Formula  Symmetry  System  experiment  Method  Remark  Result
cadmium telluride(1 1 0)  -  slab thickness = 9.2 Å  -  r²SCAN  doubtful: it includes the strain energy of another functional's geometry  γ$_{surf}$ 0.26 J m-2
2H-BaCoO3  P63/mmc  neutral Co vacancy, 30-atom cell  -  PBEsol  -  average outward relaxation of the first-neighbor shell around the defect 0.171 angstrom; maximum displacement of a host atom from its unrelaxed position 0.209 angstrom
AgCdIn(1 1 0)  Fmmm  slab thickness = 9.3 Å  -  LDA  -  electron work function 4.51 eV
Ga$_4$As$_3$P  P$\bar{4}$3m  -  Ga4As3P (alloy, F-43m): band gap = 1.72 eV (film, photoluminescence)  GW (G0W0@PBE)  -  calculated bandgap 1.59 eV
Fe2P-type Pd$_2$Ge  -  -  -  PET-OMat-S (machine-learned potential)  -  ΔH$_f$ -0.53 eV atom⁻¹
orthorhombic perovskite scandium aluminate  -  -  a = 5.231, b = 7.2, c = 4.936 Å (293 K, diffraction, on the paper's own axes), density = 4.28 g/cm³ (perovskite)  PBEsol  -  unit-cell parameter a 5.226 angstrom; b lattice parameter 7.209 angstrom; c lattice constant 4.925 angstrom; D$_{calc}$ 4.294 g cm⁻³; mean nearest-neighbour distance 1.926 angstrom; minimum atomic pair distance r$_{min}$ 1.885 angstrom
BiScSTe$_2$  R3m  2D sheet, 1 layer thick  -  PBE+D3(BJ)  -  mean nearest-neighbour distance 2.875 angstrom; thickness d from the bottommost to the topmost atom 6.841 angstrom; unit-cell parameter a 4.058 angstrom
Ni$_2$GeSi(1 0 0)  Pmn2$_1$  slab thickness = 8.5 Å  -  PBE  -  electron work function 4.65 eV
BN  Fmm2  neutral B vacancy, under +0.75% of biaxial strain in the (010) plane, 24-atom cell, B-rich  -  LDA  doubtful: it includes the strain energy of another functional's geometry  formation energy E$_f$ 10.39 eV
GaAlP$_2$(11$\bar{2}$0)  P3m1  slab thickness = 5.8 Å  -  HSE06@PBE  -  VBM depth below vacuum 6.18 eV
ZnSnAsSb(11$\bar{2}$0)  R3m  slab thickness = 4.3 Å  -  BLYP  -  VBM depth below vacuum 4.58 eV
Pb4TeSSe2  No. 99  (110) slab, slab thickness = 15.4 Å  -  PET-MAD-S 1.6 (machine-learned potential)  -  γ$_{surf}$ 0.19 J m-2
TiMoS$_2$Se$_2$  P3m1  point defect As$_{Se}$ (next to 3 Ti), 1 out of 8  -  r²SCAN+D3(BJ)  -  density of states within about 0.4 eV of the Fermi energy 0.273 states/eV per atom
wurtzite CdO  P63mc  (10-10) surface, 6.3 Å film  -  PBE+D3(BJ)  -  electron affinity 5.15 eV
trirutile magnesium tantalate  -  -  band gap = 4.28 eV (absorption edge in optical transmission)  HSE06@PBE  -  calculated bandgap 4.82 eV
Ga$_3$AlP$_3$As  Cm  -  -  PBE  -  minimum atomic pair distance r$_{min}$ 2.369 angstrom